First-principles data

Task: estimate the MACE-MPA-0 (machine-learned potential) result for Y2AlGaO6 (R3).
Answer: incompressibility 164 GPa

Task: estimate the GGA-PBEsol result for CsCl-type CuTi.
Answer: volumetric mass density 6.585 g cm⁻³, mean nearest-neighbour (NN) spacing 2.633 angstrom, unit cell dimension a 3.040 angstrom and average Ti-site bond length (8 nearest neighbors) 2.633 angstrom
As measured, CuTi (amorphous) has a density of 6.25 g/cm³.

Task: estimate the GGA-PBEsol result for an ultrathin sheet of chromium(III) oxychloride (CrOCl) (+2.4% biaxial strain in its plane).
Answer: mean nearest-neighbour (NN) spacing 2.110 angstrom, height difference Δz between the highest and lowest atoms 4.947 angstrom, distance from oxygen to the closest atom in its first coordination shell 2.007 angstrom and maximum distance from O to its first-shell neighbors 2.027 angstrom

Q: What does HSE give for 3R-gallium selenide?
A: The computed band gap is 1.5 eV.
Experimentally, it has a band gap of 2.0 eV.

Q: What does MACE-MPA-0 (machine-learned potential) give for PdPt3GeSi (Pmma, no. 51)?
A: The average volume per atom is 15 Å^3/atom.

Task: estimate the GGA-PBE result for PdNiSi2 (Pmn21, no. 31) (+2.4% uniaxial strain along [010], other dimensions held).
Answer: computed band gap 0.0 eV

Q: What does GGA-PBE give for Hg2TeS (R-3m)?
A: The average DOS within approximately ±0.2 eV of the Fermi level is 0.562 states/eV per atom and the average vF is 5.444 10⁵ m/s.

Task: estimate the GGA-PBE result for Pb2OF5 (C2/m, no. 12) (remark: doubtful; without LO-TO splitting).
Answer: highest optical phonon frequency at Γ 585 cm^-1

Q: What does GGA-PBE give for aluminum diboride (AlB2) (P6/mmm, no. 191) (-1.5% biaxial strain in the (0001) plane) (remark: without LO-TO splitting)?
A: The highest optical phonon frequency at Γ is 1037 cm^-1.
In the lab, unstrained AlB2 (hexagonal AlB2-type, P6/mmm) shows a highest zone-centre phonon of 980 cm⁻¹ (Raman scattering).

Q: What does GGA-PBE give for MgGaAlO4 (Imma) (-1% biaxial strain in the (001) plane)?
A: The strain energy Es is 1.536 meV/atom and the average in-plane normal stress (+ tensile, − compressive) is -2.255 GPa.

Task: estimate the GGA-PBE result for ScCu2GaO4 (P2/m, no. 10) (remark: without LO-TO splitting).
Answer: highest optical phonon frequency at Γ 664 cm^-1

Task: estimate the GGA-PBE result for ScLuAl2O6 (P-3m1, no. 164) (+2.25% shear strain between [0001] and [1-100]).
Answer: mean nearest-neighbour (NN) spacing 1.929 angstrom, distance from scandium to the closest atom in its first coordination shell 2.133 angstrom and maximum distance from Sc to its first-shell neighbors 2.155 angstrom

Q: What does GGA-PBE give for rubidium dihydrogen phosphate (RbH2PO4) (I-42d, no. 122)?
A: The computed band gap is 5.4 eV.

Task: estimate the GLLB-SC result for wurtzite gallium nitride (+1% biaxial strain in the (0001) plane).
Answer: harmonic average of the effective mass of holes over crystal directions 0.427 mₑ
As measured, unstrained GaN (P63mc) has a hole mass of 0.6 m_e (300 K).

Q: What does r2SCAN+rVV10+SOC give for Mo5B6 (Cmmm, no. 65)?
A: The average DOS within approximately ±0.4 eV of the Fermi level is 0.377 states/eV per atom.

Task: estimate the GGA-PBEsol result for wurtzite cadmium selenide (+3% uniaxial strain along [0001]).
Answer: average volume per atom 29 Å^3/atom
Experimentally, unstrained CdSe (P63mc) has a volume of 28.05 Å³/atom (diffraction).

Task: estimate the GFN1-xTB (tight binding) result for CoNiSi4 (R-3m, no. 166).
Answer: average volume per atom 14 Å^3/atom

Task: estimate the r2SCAN+D3(BJ) result for copper(II) chloride (CuCl2) (P-3m1, no. 164).
Answer: ΔEf -0.7 eV atom⁻¹
Measurements on CuCl2 (C2/m) find a formation enthalpy of -220.1 kJ/mol (298 K).

Task: estimate the GGA-PBE result for Na2TaNbO6 (R3).
Answer: average volume per atom 12 Å^3/atom

Task: estimate the GGA-PBEsol result for ZrO2 (Pca21) (+1% biaxial strain in the (001) plane).
Answer: maximum distance from O to its first-shell neighbors 2.271 angstrom and lattice strain Δd/d0 of the (001) planes -0.627 %

Q: What does GGA-PBEsol give for high-temperature clinoenstatite (magnesium metasilicate) (C2/c, no. 15) (+1% uniaxial strain along [010])?
A: The average electron effective mass is 0.43 mₑ.

Task: estimate the GGA-PBEsol result for Eu3FeO (Pm-3m, no. 221) (-3% biaxial strain in the (110) plane, other dimensions held).
Answer: net magnetization 4.7 Bohr magnetons per atom

Q: What does revPBE give for NaCl-type hafnium carbide?
A: The average volume per atom is 13 Å^3/atom.

Q: What does SevenNet-0 (machine-learned potential) give for Cu6AlSn (Pmm2, no. 25)?
A: The arithmetic mean of the Voigt and Reuss shear moduli is 24.43 GPa and the E_Hill is 68.57 GPa.

Task: estimate the TPSS result for CsOs2O6 (Fd-3m) (remark: doubtful: it includes the strain energy of another functional's geometry).
Answer: ΔEf -1.1 eV atom⁻¹

Q: What does SCAN give for LaPt2Si (R-3m, no. 166) (on the lattice of LaNi2Si)?
A: The average DOS within approximately ±0.2 eV of the Fermi level is 0.433 states/eV per atom and the average vF is 6.778 10⁵ m/s.

Task: estimate the DFT-LDA result for MgZn2O3 (Imm2).
Answer: average volume per atom 11 Å^3/atom

Task: estimate the GGA-PBE result for ScGa3O6 (P-3m1).
Answer: average volume per atom 11 Å^3/atom

Task: estimate the GFN1-xTB (tight binding) result for Ge5Si (P3m1, no. 156) (-2% biaxial strain in the (0001) plane) (remark: without LO-TO splitting).
Answer: highest optical phonon frequency at Γ 340 cm^-1

Q: What does GGA-PBE give for half-Heusler MgCuSn?
A: The unit cell dimension a is 6.248 angstrom, the volumetric mass density is 5.625 g cm⁻³ and the mean nearest-neighbour (NN) spacing is 2.705 angstrom.
Experimentally, it has a = 6.262 Å (MgAgAs type).

Q: What does PET-OMat-S (machine-learned potential) give for NiAs-type manganese selenide (P63/mmc, no. 194) (+1% uniaxial strain along [1-100], other dimensions held)?
A: The lowest optical phonon frequency at Γ (imaginary shown as negative) is 125.2 cm^-1.

Q: What does r²SCAN give for SrTaNb2O6 (Amm2, no. 38) (-2% biaxial strain in the (100) plane)?
A: The computed band gap is 0.0 eV.